First-principles data

RbErBeF6 (P21/m) by r2SCAN (remark: 4f levels left out) => computed least direct gap 8.56 eV
TbMnO3 (Pnma) by HSE06 (remark: 4f levels left out) => computed least direct gap 1.89 eV [expt.: smallest direct gap = 1.7 eV (single crystal, 295 K, ellipsometry)]